Formula; Symmetry; System; Functional; Remark; Result; lab value
InGaTe3; P21/m; -; LDA; -; formation energy from the elements -0.2 eV/atom; -
MgBeSbH; P3m1; -; r²SCAN; without LO-TO splitting; highest Γ-point phonon frequency 1677 cm^-1; -
Ta3Nb2Mo; Cmmm; -; HSE06; -; computed band gap E_g 0.0 eV; -
InB3P2As2; P3m1; -; rev-vdW-DF2; -; DOS within ~0.2 eV of E_F 0.166 states/eV per atom; -
BaMgSe2; Pmmn; -; GGA-PBEsol; -; "orientationally averaged electronic relative permittivity ε_r,∞ 5.885; long-wavelength index of refraction (isotropic average) 2.426"; -
TaSi2; Fddd; -; SCAN; -; DOS within ~0.2 eV of E_F 0.246 states/eV per atom; -
cinnabar (HgS); P3221; -; r²SCAN; -; V/N 25 Å³/atom; volume 23.55 Å³/atom (diffraction)
Sc3GaN; Pm-3m; -; HSE06; doubtful: it includes the strain energy of another functional's geometry; formation energy from the elements -1.3 eV/atom; -
Na8Se3O; Pm-3m; -; GGA-PBEsol; -; static ε_r 10; -
Pd2CoNi; C2/m; -; LDA; -; net spin moment 0.8 μB/atom; -
Rh4Bi4Se3S; R3; -; PET-OMAD-S (machine-learned potential); -; softest optical mode frequency at q = 0 (negative if unstable) 71.87 cm^-1; -
Ga2Si2O7; C2/m; on the lattice of Al2Si2O7; r²SCAN+D3(BJ); without LO-TO splitting; highest Γ-point phonon frequency 1299 cm^-1; -
Hf3ZrSe6Te2; P2/m; -; vdW-DF-C09; -; DOS within ~0.4 eV of E_F 0.195 states/eV per atom; -
ZnCd3SSe2Te; Cm; -; GGA-PBEsol; -; conduction-band effective mass 0.07 m_e; -
TaWTi2C4; R3m; -; HSE03; -; computed band gap E_g 0.0 eV; -
full-Heusler Sr2AuBi; -; lattice fixed to that of Sr2AuSb; r²SCAN0; -; computed band gap E_g 1.3 eV; -
Ca2AuPd; P4/mmm; -; PET-OMAD-S (machine-learned potential); -; K_0 58 GPa; -
InGaAl2P4; P-42m; -; PBEsol on HSE06 bands with spin–orbit coupling; -; "direction-averaged hole drift mobility at 300 K 137.2 cm²/(V s); hole mobility within the (001) plane at 300 K 142.8 cm²/(V s); hole mobility along the c axis at 300 K 126.0 cm²/(V s); hole mobility parallel to the applied stress at 300 K 126.0 cm²/(V s); mean hole mobility transverse to the applied stress at 300 K 142.8 cm²/(V s)"; -
HgCd3Te4; Pmm2; -; HSE06; -; computed band gap E_g 1.1 eV; Cd0.75Hg0.25Te (alloy, F-43m): optical gap 1.15 eV (film, electrodeposited as x = 0.72, annealed at 300 C with Hg loss, optical absorption)
I4BrF3; Imm2; -; PBEsol+D3; -; formation energy from the elements -1.1 eV/atom; -
VGaRu2; P4/mmm; -; MACE-MPA-0 (machine-learned potential); -; "C44 119.3 GPa; ν (Hill average) 0.290; longitudinal sound speed in the polycrystalline material 6.341 km s⁻¹; transverse sound velocity v_t of the polycrystalline aggregate 3.446 km s⁻¹; θ_D from the mean sound velocity 478.3 K"; -
MoCu3; Pmmn; on the lattice of MoNi3; AM05; -; DOS within ~0.2 eV of E_F 0.842 states/eV per atom; -
Ru2Pt; P-62m; -; r²SCAN; -; ρ(300 K) 27 micro-ohm cm; -
In4AlSb5; I-4m2; -; r²SCAN; -; conduction-band effective mass 0.03 m_e; -